Computed values

ordered W0.5Mo0.5S1.5Se0.5 (No. 8), (100) plane strained biaxially by -1.5%
functional: DFT (LDA)
calculated bandgap energy: 0.8 eV

Si2CGe (No. 122)
functional: DFT (r2SCAN)
calculated bandgap energy: 0.7 eV

Tl2As2SnS6 (P-3)
functional: GW (G0W0 from PBE)
calculated bandgap energy: 1.7 eV
experiment: band gap 1.68 eV (powder, diffuse reflectance)

AlBN2 (No. 164), at a pressure of 2 GPa
functional: DFT (r2SCAN)
calculated bandgap energy: 2.3 eV

ordered Mg0.5Zn0.5O (No. 156), P3m1 ordering, 17% unlike pairs
functional: HSE06@PBE
calculated bandgap energy: 3.1 eV
experiment: Mg0.5Zn0.5O (alloy, P63mc): band gap 4.5 eV (film)

GeScBiTe4 (No. 119), +2% uniaxial deformation along [001]
functional: DFT (r2SCAN)
calculated bandgap energy: 0.0 eV

InAlO3 (R32), +1% biaxial strain in the (0001) plane
functional: DFT-PBEsol
calculated bandgap energy: 2.4 eV

Ta2VN3 (No. 174)
functional: DFT-PBEsol
calculated bandgap energy: 0.0 eV

InGaScAlO6 (Cm), at 2.5 GPa
functional: mBJ
calculated bandgap energy: 4.7 eV

ordered Ba0.5Sr0.5Sb2O6 (No. 10), under uniaxial strain of +2.25% in the [100] direction, other dimensions fixed
functional: HSE06@PBE
calculated bandgap energy: 4.4 eV

ordered Ga0.5Al0.5As (No. 156)
functional: HSE06@PBE
calculated bandgap energy: 1.3 eV

C49 TiSi2, +1% uniaxial deformation along [010]
functional: DFT (LDA)
calculated bandgap energy: 0.0 eV
experiment: unstrained TiSi2 (C49, Cmcm): band gap 0 eV (metallic, no gap)

LiCdB2 (P-6m2), at 6 GPa
functional: revTPSS
calculated bandgap energy: 0.0 eV

YSnSbS4, sheet
functional: WC
calculated bandgap energy: 0.9 eV

zinc-blende MgTe
functional: DFT (r2SCAN)
calculated bandgap energy: 3.1 eV
experiment: band gap 3.5 eV (quoted in the Experimental column of Table 1)

Pb3ZrNb2O9 (No. 99)
functional: DFT (r2SCAN)
calculated bandgap energy: 0.0 eV

cubic Ag2O (No. 224), (001) plane strained biaxially by -0.8%
functional: DFT-PBE
remark: doubtful: so small a gap may close between the k-points
calculated bandgap energy: 0.0 eV
experiment: unstrained Ag2O (Pn-3m): band gap 1.2 eV

Re2MoO9 (Cmmm)
functional: PW91
calculated bandgap energy: 0.0 eV

ZnS (No. 156)
functional: HSE06@PBE
calculated bandgap energy: 3.2 eV
experiment: ZnS (phase not stated): band gap 3.54 eV (298 K)

MnNiP2S6 (No. 5)
functional: PBE0
calculated bandgap energy: 2.7 eV

AlN
functional: revPBE
calculated bandgap energy: 4.1 eV
experiment: band gap 6.23 eV (wurtzite, direct)

3C-SiC, (001)-plane biaxial strain: +1.5%, cell clamped out of plane
functional: DFT-PBEsol
calculated bandgap energy: 1.1 eV
experiment: unstrained SiC (β (cubic, diamond-type), F-43m): band gap 2.2 eV

ordered ScGa0.5Al0.5O3 (No. 187), at a pressure of 8 GPa
functional: GLLB-SC
calculated bandgap energy: 6.3 eV

Y2O3 (No. 114), (110) plane strained biaxially by +2.4%
functional: DFT (r2SCAN)
calculated bandgap energy: 3.8 eV
experiment: unstrained Y2O3 (cubic, Ia-3): band gap 5.6 eV

MoVS4 (No. 164), under uniaxial strain of +1% in the [1-100] direction, other dimensions fixed
functional: PBE+D3(BJ)
calculated bandgap energy: 0.0 eV

GeTiO3 (No. 38)
functional: GW (G0W0 from PBE)
calculated bandgap energy: 3.9 eV

Sr2CuCl4I2 (No. 139), at a pressure of 4.5 GPa
functional: r²SCAN+SOC
calculated bandgap energy: 0.0 eV

Nb3AlC2 (No. 194)
functional: DFT (r2SCAN)
calculated bandgap energy: 0.0 eV

ordered W0.5Mo0.5Se0.5Te1.5 (No. 156), at a pressure of 2 GPa
functional: HSE06@PBE
calculated bandgap energy: 0.9 eV

cubic SrF2, at a pressure of 4 GPa
functional: hybrid DFT (HSE06)
calculated bandgap energy: 9.1 eV

ordered W0.25Mo0.75 (No. 10), under uniaxial strain of +4.5% in the [100] direction, other dimensions fixed
functional: DFT-PBEsol
calculated bandgap energy: 0.0 eV

rock-salt NaCl (Fm-3m), +3% uniaxial strain along [111], other dimensions held
functional: GLLB-SC
calculated bandgap energy: 9.4 eV
experiment: unstrained NaCl (NaCl type, Fm-3m): band gap 8.5 eV